Within DFT-LDA, CoNi4Si10 (I4/m, No. 87) (strained +1.5% in shear between [001] and [100]) is found to have a density of states within about 0.4 eV of the Fermi level of 0.223 states/eV per atom, an energy relative to the unstrained cell of 1.058 meV/atom and a shear stress of 1.782 GPa. Within LAK, SnGe (I-4m2, No. 119) is found to have a volume of 24.7 Å³/atom. In experiments on Ge2As2Te5 (trigonal, P-3m1), the density is 6.3 g/cm³ (X-ray density). Within rev-vdW-DF2, Ge2As2Te5 (P3m1, No. 156) (P3m1 chemical order, 14% hetero-pairs) is found to have a density of 6.214 g/cm³, a mean distance to the nearest neighbour of 2.865 Å, a lattice constant a of 4.152 Å and a lattice constant c of 33.40 Å. Within DFT (PBEsol), FeCo2PdNi4 (P-4m2, No. 115) is found to have a density of 9.606 g/cm³, a mean distance to the nearest neighbour of 2.470 Å, a lattice constant a of 3.557 Å, a lattice constant c of 7.034 Å and a mean distance from the Pd site to its 12 nearest neighbours of 2.537 Å. Within DFT (PBEsol), ZnCdO2 (P4/mmm, No. 123) (+1.2% (100) biaxial strain) (remark: without LO-TO splitting) is found to have a top optical phonon of 446 cm-1. Within PBE+D3(BJ), CaYNH2 (P-6m2) is found to have a density of 2.303 g/cm³, a mean distance to the nearest neighbour of 2.254 Å, a lattice constant a of 3.698 Å, a lattice constant c of 8.829 Å and a mean distance from the Y site to its 3 nearest neighbours of 2.135 Å. SbVTe4 (P-6m2, No. 187) was studied in PBE+D3(BJ), where its density equals 7.090 g/cm³, its mean distance to the nearest neighbour equals 2.870 Å, its lattice constant a equals 3.618 Å, its lattice constant c equals 14.12 Å and its mean distance from the Te site to its 3 nearest neighbours equals 2.870 Å. Ga2AlP3 (Cmc21) (+2.4% biaxial strain in the (100) plane) was studied in revPBE, where its calculated band gap equals 1.44 eV. Within SevenNet-0 (machine-learned potential), Pb2TiSiO6 (P4/mmm, No. 123) is found to have a bulk modulus of 175 GPa. As measured, unstrained BiNiO3 (triclinic distorted perovskite, P-1) has a band gap of 1.1 eV (powder, soft X-ray emission and absorption). Within DFT (PBEsol), bismuth nickel oxide (BiNiO3) (R3c, No. 161) (-0.8% (0001) biaxial strain) is found to have a calculated band gap of 0.00 eV. Within MACE-MPA-0+D3(BJ) (machine-learned potential), TlNa2AgO2 (I4mm) is found to have an energy of formation of -0.94 eV/atom. Within SevenNet-l3i5+D3(BJ) (machine-learned potential), Na2BiNbO6 (R3) is found to have an elastic constant C44 of 50.70 GPa, a Poisson's ratio (Hill average) of 0.309, a longitudinal speed of sound in a polycrystal of 5.839 km/s, a transverse speed of sound in a polycrystal of 3.067 km/s and an elastic Debye temperature of 437.9 K. AgCu4Al5 (C2/m, No. 12) was studied in PET-OMat-S (machine-learned potential) (remark: without LO-TO splitting), where its top optical phonon equals 368 cm-1. Measurements on Ti3O5 (C2/m) find a band gap of 0.3 eV (single crystal, 295 K, onset of optical conductivity from polarized reflectivity). trititanium pentaoxide (Ti3O5) (C2/m, No. 12) was studied in SCAN, where its calculated band gap equals 0.00 eV. Within GFN1-xTB (tight binding), GeSi4C5 (I-4, No. 82) (using the SnSi4C5 cell parameters) (remark: doubtful) is found to have a mean electron mass of 0.42 m_e. Within DFT (PBE), SiGe3O8 (C2/m, No. 12) is found to have a mean electron mass of 0.26 m_e. Within PBE+U, Mg2Cr3AlO8 (C2/m, No. 12) is found to have a volume of 10.6 Å³/atom. Within r2SCAN meta-GGA, a nanosheet of ScInNb2S4Se4 (ε_biax = +1% in plane) is found to have an energy relative to the unstrained cell of 1.196 meV/atom and a mean in-plane stress, positive in tension of 0.575 N/m. Pb2TiNbO6 (P4/mmm, No. 123) (uniaxial ε_[110] = -4.5%, ε_⊥ = 0) was studied in PW91 (remark: doubtful), where its energy relative to the unstrained cell equals 24.92 meV/atom. Zr3W3Al2C4 (P-3m1, No. 164) (using the Ti3W3Al2C4 cell parameters) was studied in DFT (PBE), where its mean distance to the nearest neighbour equals 2.234 Å and its mean distance from the Zr site to its first shell of neighbours equals 2.216 Å. MnP-type platinum monosilicide (+2% (001) biaxial strain) was studied in DFT (PBEsol), where its longest distance from Pt to its first shell of neighbours equals 2.926 Å and its strain normal to the (001) plane equals -1.837 %. Within rigid-ion Morse (force field), HT-clinoenstatite magnesium metasilicate (+1.5% (001) biaxial strain) is found to have an energy relative to the unstrained cell of 2.133 meV/atom and a mean in-plane stress, positive in tension of 1.956 GPa. K2ClBr (P4/mmm, No. 123) (at 4.5 gigapascals) was studied in DFT (PBE), where its mean electron mass equals 0.39 m_e. Within DFT (PBE), AuCuSn2 (P-3m1) (-1.6% biaxial strain in the (10-10) plane) is found to have a volume of 21.2 Å³/atom. When unstrained WSe2 (P63/mmc) is measured, the smallest direct gap is 1.62 eV (spectroscopic ellipsometry). Within r2SCAN+rVV10, 2H-tungsten(IV) selenide (+1.2% (0001) biaxial strain) is found to have a calculated smallest direct gap of 1.464 eV. Within DFT-LDA, TaNbO5 (P2/m, No. 10) (under biaxial strain of +1% in the (100) plane, other dimensions fixed) is found to have a calculated smallest direct gap of 1.554 eV. Pb2SiN4 (Imma, No. 74) was studied in DFT (PBEsol) (remark: doubtful), where its density of states within about 0.4 eV of the Fermi level equals 0.131 states/eV per atom. Within DFT (PBEsol), Be3Ti (R-3m) is found to have a volume of 10.0 Å³/atom. Within rigid-ion Morse (force field), GeSiO4 (P321, No. 150) is found to have a volume of 18.2 Å³/atom. Within DFT (PBEsol), CdAgPO4 (Cmcm, No. 63) (-1.5% (001) biaxial strain) is found to have a lattice constant a of 5.484 Å, a lattice constant b of 8.908 Å, a lattice constant c of 6.991 Å, a density of 6.131 g/cm³, a mean distance to the nearest neighbour of 1.757 Å and a shortest distance from P to its first shell of neighbours of 1.538 Å. W2MoReS8 (P3m1) (at 4 GPa) was studied in PBE+D3(BJ), where its lattice constant a equals 3.109 Å, its lattice constant c equals 23.23 Å, its density equals 7.737 g/cm³, its mean distance to the nearest neighbour equals 2.391 Å, its shortest distance from Mo to its first shell of neighbours equals 2.386 Å and its longest distance from Mo to its first shell of neighbours equals 2.388 Å. Within PET-MAD-S 1.6 (machine-learned potential), NbP (P-6m2) is found to have an elastic Debye temperature of 547.7 K.